With HSEsol, we obtain for BaZnOS (space group #63) an a-axis length of 3.918 Å, a b of 12.743 Å and a c of 6.046 Å. Measurements on BaZnOS (Cmcm) find a = 3.962, b = 12.854, c = 6.117 Å (240 K, diffraction, on the paper's own axes). With vdW-DF3-opt2, we obtain for neighborite (NaMgF3) an a-axis length of 5.517 Å, a b of 7.671 Å and a c of 5.352 Å. In experiments on NaMgF3 (Pnma), a = 5.487, b = 7.664, c = 5.358 Å (275 K, diffraction, on the paper's own axes).